Computed values

PBE0@PBE run on rubidium hexafluorostannate(IV) (P-3m1), (10-10) slab, 21.4 Å thin film finished: computed min. direct gap = 8.235 eV
DFT (PBEsol) run on Ba2YTaO6 (Fm-3m), (110) surface, 6.0 Å film finished: computed min. direct gap = 2.325 eV [measured: bulk Ba2YTaO6 (Fm-3m): band gap 4.6 eV (powder, diffuse reflectance)]